Simulation summary

We ran PET-MAD-S 1.6 (machine-learned potential) on AuNb6Ti [Amm2, No. 38] and found that its K_0 is 140 GPa. When As2BaCa2OSr [I4mm, No. 107] is calculated with DFT-r2SCAN, the K_0 is 52 GPa. When AlAs4In5Sb2 [P3m1, No. 156] is calculated with DFT-PBEsol, the K_0 is 52 GPa. When BaK2Pb2Te4 [C2/m, No. 12] is calculated with PET-OMat-S (machine-learned potential), the K_0 is 13 GPa. We ran MACE-MPA-0 (machine-learned potential) on Bi2S3 [P21/m, No. 11] and found that its K_0 is 22 GPa. Experiment gives Bi2S3 (Pnma) a bulk modulus of 36.6 GPa (pressure-volume equation of state). When CaS2Sn [P4/nmm, No. 129] (started as Pmn21) is calculated with DFT-PBEsol, the K_0 is 60 GPa. When CoIrMo4TaW [Pmm2, No. 25] is calculated with MACE-MPA-0 (machine-learned potential), the K_0 is 264 GPa. When ReSn4Ta3W4 [Amm2, No. 38] is calculated with PET-OMat-S (machine-learned potential), the K_0 is 126 GPa. We ran MACE-MPA-0 (machine-learned potential) on GaY [Cmcm, No. 63] and found that its K_0 is 56 GPa. When Fe3Mn2Sn3 [Pmmm, No. 47] is calculated with MACE-MPA-0 (machine-learned potential), the K_0 is 96 GPa. When F6Li2Sn [P-31m, No. 162] is calculated with DFT-PBEsol, the K_0 is 62 GPa. When ordered SrSn0.75Si0.25 [Pmm2, No. 25] is calculated with PET-MAD-S 1.6 (machine-learned potential), the K_0 is 35 GPa.